formula	symmetry	case	functional	result	experimental value
CsCl-type GaRu	-	-	GGA-PBEsol	crystallographic density Dx 10.62 g/cc; mean nearest-neighbour (NN) spacing 2.589 Å; unit cell dimension a 2.989 Å; average nearest-neighbor distance at the 8-coordinate Ga site 2.589 Å	a = 3.01 Å (diffraction)
NbTa3P4	C2, No. 5	-	GGA-PBEsol	crystallographic density Dx 10.18 g/cc; mean nearest-neighbour (NN) spacing 2.511 Å; unit cell dimension a 4.686 Å; b lattice parameter 11.28 Å; cell parameter along the c axis 4.686 Å; conventional unit cell angle β 90.09 deg	-
Zn3BeTe4	P-43m, No. 215	-	GGA-PBEsol	crystallographic density Dx 5.625 g/cc; mean nearest-neighbour (NN) spacing 2.522 Å; unit cell dimension a 5.956 Å; Zn–neighbour distance averaged over the 4 closest atoms 2.620 Å; Be–neighbour distance averaged over the 4 closest atoms 2.464 Å	-
antifluorite dimagnesium stannide	Fm-3m, No. 225	+3% biaxial strain parallel to (001)	GGA-PBEsol	crystallographic density Dx 3.490 g/cc; mean nearest-neighbour (NN) spacing 2.959 Å; shortest Sn–X distance (X in the first shell) 2.959 Å; longest Sn–neighbour distance in the first coordination sphere 2.959 Å; εzz (z normal to the (001) plane) -2.241 %	unstrained Mg2Sn (Fm-3m): density = 3.66 g/cm³ (300 K)
Cu3Sb	Fm-3m	-	r2SCAN meta-GGA	crystallographic density Dx 8.819 g/cc; mean nearest-neighbour (NN) spacing 2.673 Å; unit cell dimension a 6.173 Å; average nearest-neighbor distance at the 8-coordinate Cu site 2.673 Å	a = 6 Å (cubic, CaF2-related)
Ta2NbB6	R-3m	-	GGA-PBEsol	crystallographic density Dx 10.58 g/cc; mean nearest-neighbour (NN) spacing 1.997 Å; unit cell dimension a 5.350 Å; cell parameter along the c axis 9.873 Å; Ta–neighbour distance averaged over the 12 closest atoms 2.426 Å; Nb–neighbour distance averaged over the 12 closest atoms 2.427 Å	-
MoV2B6	R-3m, No. 166	-	GGA-PBEsol	crystallographic density Dx 6.040 g/cc; mean nearest-neighbour (NN) spacing 1.924 Å; unit cell dimension a 5.221 Å; cell parameter along the c axis 9.178 Å; V–neighbour distance averaged over the 12 closest atoms 2.315 Å; Mo–neighbour distance averaged over the 12 closest atoms 2.321 Å	-
boron nitride	P63/mmc, No. 194	-	rev-vdW-DF2	crystallographic density Dx 3.788 g/cc; mean nearest-neighbour (NN) spacing 1.759 Å; unit cell dimension a 2.498 Å; cell parameter along the c axis 4.025 Å; smallest separation between any boron atom and another atom 1.759 Å	BN (cubic (borazon), F-43m): density = 3.45 g/cm³ (single crystal)
palladium monoselenide	P63/mmc, No. 194	-	GGA-PBEsol	crystallographic density Dx 8.630 g/cc; mean nearest-neighbour (NN) spacing 2.619 Å; unit cell dimension a 3.823 Å; cell parameter along the c axis 5.638 Å; average nearest-neighbor distance at the 8-coordinate Pd site 2.669 Å	PdSe (P42/m): density = 7.8 g/cm³
rock-salt PbTe	Fm-3m	-	GGA-PBEsol	crystallographic density Dx 8.312 g/cc; mean nearest-neighbour (NN) spacing 3.222 Å; unit cell dimension a 6.444 Å; average nearest-neighbor distance at the 6-coordinate Te site 3.222 Å	density = 8.16 g/cm³ (300 K), a = 6.46 Å (cubic, 298 K)
chalcopyrite zinc tin antimonide	-	-	GGA-PBEsol	crystallographic density Dx 5.713 g/cc; mean nearest-neighbour (NN) spacing 2.676 Å; unit cell dimension a 6.277 Å; cell parameter along the c axis 12.62 Å; average nearest-neighbor distance at the 4-coordinate Sb site 2.726 Å	density = 5.752 g/cm³ (chalcopyrite, X-ray), a = 6.28, c = 12.56 Å (chalcopyrite)
CuPt	P-6m2, No. 187	-	GGA-PBEsol	crystallographic density Dx 15.97 g/cc; mean nearest-neighbour (NN) spacing 2.643 Å; unit cell dimension a 2.697 Å; cell parameter along the c axis 4.270 Å; average nearest-neighbor distance at the 12-coordinate Pt site 2.670 Å	CuPt (hongshiite, R-3m): density = 15.75 g/cm³
AgAl3	P4/mmm, No. 123	-	GGA-PBEsol	crystallographic density Dx 4.822 g/cc; mean nearest-neighbour (NN) spacing 2.818 Å; unit cell dimension a 2.857 Å; cell parameter along the c axis 7.963 Å; average nearest-neighbor distance at the 12-coordinate Al site 2.851 Å	-
TiGe	P-3m1, No. 164	-	GGA-PBEsol	crystallographic density Dx 5.924 g/cc; mean nearest-neighbour (NN) spacing 2.747 Å; unit cell dimension a 2.991 Å; cell parameter along the c axis 8.719 Å; average nearest-neighbor distance at the 12-coordinate Ge site 2.894 Å	TiGe (orthorhombic, Pmm2): density = 5.86 g/cm³
AlGa2P2N	Cm, No. 8	-	GGA-PBEsol	crystallographic density Dx 4.007 g/cc; mean nearest-neighbour (NN) spacing 2.077 Å; unit cell dimension a 12.03 Å; b lattice parameter 3.626 Å; cell parameter along the c axis 5.071 Å; conventional unit cell angle β 114.7 deg	-
Zn2MgS2Te	P3m1, No. 156	-	GGA-PBEsol	crystallographic density Dx 4.144 g/cc; mean nearest-neighbour (NN) spacing 2.412 Å; unit cell dimension a 4.038 Å; cell parameter along the c axis 9.840 Å; average nearest-neighbor distance at the 4-coordinate Mg site 2.450 Å	-